DFT results

crystal, space group, case, theory, remark, result, measured
ST12 germanium, -, -, HSE06, "doubtful: the step to a band edge, which was taken from another method's bands, may not hold here", calculated Eg 0.75 eV, -
ordered Ni2Ge0.5Si0.5, No. 31, -, LDA, -, calculated Eg 0.00 eV, -
Zn2SnGeO6, R3, "N substituting for O (4-fold site), 1 in 24", GGA-PBE, -, substitution energy E_sub 4.41 eV, -
YScIn2N4, R-3m, "(11-20) surface, 8.3 Å film", GGA-PBEsol, -, work function 3.81 eV, -
MoSi5C6, Cm, "P substituting for C (site 6 of 6), 1 in 18", PET-OMAD-S (machine-learned potential), -, substitution energy E_sub 0.12 eV, -
theta-Al2O3, C2/m, "(100) surface, 11.5 Å film", rSCAN, doubtful: it includes the strain energy of another functional's geometry, γ_surf 0.82 J/m^2, Al2O3 (phase not stated): mean surface energy 0.905 J/m² (polycrystal)
Ge1 Si2, No. 12, "(001) facet, film thickness: 3.8 Å, termination: H", PET-OMat-S (machine-learned potential), -, E_surf with the bulk solid and H2 molecules as reference states 0.116 J/m^2, -
aluminum trichloride (AlCl3), -, "Al-site Ge (Ge(Al)) in a sheet, with 12.5% germanium", GGA-PBE, -, total spin magnetic moment of the cell 1 Bohr magnetons; largest local magnetic moment (spin contribution) 0.240 Bohr magnetons, -
titanium(IV) sulfide (TiS2), -, "Ti-site vanadium in a sheet, site fraction 1/12", LDA, -, substitution energy E_sub 1.56 eV, -
alpha-cristobalite silicon dioxide, No. 92, "(001) facet, film thickness 7.0 Å", WC, doubtful: it includes the strain energy of another functional's geometry, γ_surf 2.01 J/m^2, SiO2 (phase not stated): mean surface energy 0.307 J/m² (silica)
Al1 As5 In6 P2, No. 1, "neutral In vacancy defect (Vac(In)) (site 6 of 6), 28-atom host supercell, chemical potentials taken from the elemental phases", GGA-PBEsol, -, E_f 3.30 eV, -
Ga3Al2InSb6, Cm, -, r2SCAN+rVV10, "doubtful: the cells may differ in a second way, such as a distortion that only some of them made, so their differences needn't come from the stated change", density of states within about 0.4 eV of the Fermi energy 0.361 states/eV per atom, -
fcc cobalt metal, -, "(001) facet, film thickness 5.3 Å", PW91, -, density of states within about 0.2 eV of the Fermi energy 1.486 states/eV per atom; spin polarization near the Fermi level -78.85 %; largest local magnetic moment (spin contribution) 1.873 Bohr magnetons, -
WMoSi4, C2/m, "(100) surface, 15.7 Å film", GGA-PBEsol, doubtful: it includes the strain energy of another functional's geometry, γ_surf 2.68 J/m^2, -
ordered Cs0.25Rb0.75F, No. 221, -, r²SCAN, -, average high-frequency dielectric constant 2.102; directionally averaged long-wavelength refractive index 1.450; ne − no 0.000, -
cobalt nickel silicide (Co3NiSi8), No. 69, "Co-site Ru (Ru(Co)) (site 2 of 2), site fraction 1/6", PET-OMat-S (machine-learned potential), -, substitution energy E_sub 0.73 eV, -
scheelite-type NaO4I, No. 88, "(001) facet, film thickness 11.4 Å", r²SCAN, -, γ_surf 0.25 J/m^2, -
titanium monosilicide (TiSi), No. 65, "(010) facet, film thickness 8.3 Å", GGA-PBEsol, -, density of states within about 0.2 eV of the Fermi energy 0.843 states/eV per atom, -
ordered Sn0.5Ge0.5Te, No. 8, "(010) facet, film thickness 4.3 Å", CHGNet 0.3.0 (machine-learned potential), -, γ_surf 0.12 J/m^2, -
As1 Ca4 O1 Sb1, No. 107, "(100) facet, film thickness 9.1 Å", GGA-PBEsol, -, IP 2.78 eV, -
ordered Hf0.5Ti0.5O2, No. 18, "(010) facet, film thickness 10.1 Å", GGA-PBE, -, IP 6.75 eV, -
ordered Sc0.75Al0.25N, No. 166, "(11-20) facet, film thickness 7.8 Å", LDA, doubtful: it includes the strain energy of another functional's geometry, γ_surf 3.22 J/m^2, -
ordered Hg0.4Zn0.6S0.8Se0.2, No. 160, "(11-20) facet, film thickness 7.9 Å", GGA-PBEsol, -, γ_surf 0.29 J/m^2, -
TaCo2Cu intermetallic, No. 156, "(11-20) facet, film thickness 5.3 Å", r²SCAN, doubtful: it includes the strain energy of another functional's geometry, γ_surf 1.75 J/m^2, -
ordered InSe0.5S0.5, No. 156, "2D sheet, 1-layer", PBE+D3, doubtful, IP 6.26 eV, -
SrAg5 intermetallic, No. 191, -, PW91, -, density of states within about 0.4 eV of the Fermi energy 0.395 states/eV per atom, -
FeAl, Pm-3m, "(110) surface, 10.2 Å film", LDA, -, magnetization M 0.60 μ_B/atom, -
fluorite cerium(IV) oxide, -, -, GGA-PBEsol, -, atomic volume 13.1 Å^3/atom, "volume 13.18 Å³/atom (298 K, diffraction)"
ordered CsCdI2.5Br0.5, No. 139, -, HSE06, -, calculated Eg 0.66 eV, -
ordered AlP0.8As0.2, No. 44, -, PBE+D3(BJ), doubtful, electron band mass 0.32 m₀, -
wurtzite AlN, P63mc, "Sn substituting for Al, 1 in 24", TPSS, -, total spin magnetic moment of the cell 0.926 Bohr magnetons; largest local magnetic moment (spin contribution) 0.156 Bohr magnetons, -
NaCuO, I4/mmm, "neutral O vacancy, 36-atom cell, from the pure elements", GGA-PBEsol, -, E_f 3.96 eV, -